{"compound": "Sb2S3", "space_group": "Pnma", "method": "SevenNet-0+D3(BJ) (machine-learned potential)", "volume [Å³ per atom]": 22.7, "experimental value": "volume = 24.38 Å³/atom (293 K, diffraction)"}